First-principles data

According to r2SCAN+D4, a (10-10)-oriented wurtzite CdTe surface (space group P6_3mc, no. 186) (slab thickness = 15.9 Å) (remark: doubtful: it includes the strain energy of another functional's geometry) has a surface energy of 0.31 J/m2.
At the LDA level, a 2D form of Sb2SeTe2 (+1.2% in-plane biaxial strain) shows an ionization energy of 5.19 eV.
According to PBE, the (010) surface of HfZrN2 (space group C2/m) (7.9 Å film) has a work function of 3.86 eV.
According to PBEsol, the neutral selenium vacancy (V_{Se}) in a sheet of GaSe (64-atom simulation cell) has an ionization energy of 5.55 eV.
At the PBE level, a (111) slab of AlCu3 (ca. 8 Å thick, outermost aluminum exchanged for indium) shows a work function of 4.38 eV.
At the PET-OMat-S+D3(BJ) (machine-learned potential) level, Hg2ZnS2Se (space group P3m1, no. 156) (remark: without LO-TO splitting) shows a top optical phonon of 288 cm-1.
According to PBEsol, a (11-20)-oriented InGaNSb surface (space group P3m1, no. 156) (slab thickness = 5.8 Å) has a work function of 4.67 eV.
At the r2SCAN level, HfTiV2O8 (space group Cm) shows a volume of 11.9 Å³/atom.
According to PBEsol, MnFe3Co4B4 (space group Amm2) has a volume of 8.5 Å³/atom.
Experimentally, MgGeN2 (Pna21) has a band gap of 4.28 eV (film, optical transmittance). According to r2SCAN, MgGeN2 (space group R-3m) has a calculated widest gap near the Fermi level of 3.031 eV and a calculated gap between filled and empty levels of 3.031 eV.
According to PBE, Te substituting for Se in NiAsSe (space group P213) (1 in 8) has a density of states within about 0.4 eV of the Fermi level of 0.498 states/eV per atom.
According to MACE-MPA-0 (machine-learned potential), TiSiC2 (space group P3m1) has an energy of formation of -0.13 eV/atom.
At the LDA level, a neutral arsenic antisite on the nickel site (As_{Ni}) in nickeline (NiAs) (space group P6_3/mmc, no. 194) (32-atom cell, Ni-rich growth conditions) (remark: doubtful: it includes the strain energy of another functional's geometry) shows a defect formation energy of 2.48 eV.
At the PBEsol level, antimony at the titanium position (Sb_{Ti}) in TiSiO4 (space group F-43m, no. 216) (1 out of 4) shows a mean distance from the doped site to its 4 nearest neighbours of 1.978 Å.
At the PBE level, the neutral strontium vacancy (V_{Sr}) in Li2Sr2Mg2O5 (space group P-3m1, no. 164) (33-atom simulation cell) shows a net spin moment of the cell of 1.996 μB and a largest spin moment on one atom of 0.201 μB.
According to HSE06@PBE, a (11-20)-oriented HgAs2O6 surface (space group P-31m, no. 162) (slab thickness = 9.9 Å) has a calculated smallest direct gap of 3.160 eV.
According to PET-OMat-S (machine-learned potential), CdSnP2 chalcopyrite has a highest zone-centre vibration of the computed cell of 328.9 cm⁻¹.
According to LDA, a neutral lead antisite on the tellurium site (Pb_{Te}) (site 4 of 4) in kochkarite (PbBi4Te7) (space group P-3m1, no. 164) (36-atom simulation cell) has a largest spin moment on one atom of 0.635 μB.
At the PBEsol level, InGaAl4P6 (space group P3m1, no. 156) (remark: doubtful: the cell and its end members may not have kept one structure) shows an energy of mixing from GaAl2P3 and InAl2P3 in the P3m1 structure of 3.878 meV/atom.
Experiment gives ZrO2 (phase not stated) a band gap of 5.8 eV (gate oxide). At the AM05 level, a (100)-oriented anatase-type ZrO2 surface (slab thickness = 6.0 Å) shows a calculated band gap of 3.43 eV.
According to PBE, Co2PtNiSi4 (space group Pm, no. 6) has a density of states within about 0.4 eV of the Fermi level of 0.290 states/eV per atom.
According to revPBE, the (101) surface of LaCo2Ge2 (space group I4/mmm) (11.4 Å film) has a work function of 4.14 eV.
According to revTPSS, a (110)-oriented NaSi2N3 surface (space group Cmc2_1, no. 36) (slab thickness = 14.3 Å) (remark: doubtful: it includes the strain energy of another functional's geometry) has a surface energy of 1.43 J/m2.
At the PBEsol level, Sn3PbF8 (space group Pm-3m, no. 221) shows a volume of 16.4 Å³/atom.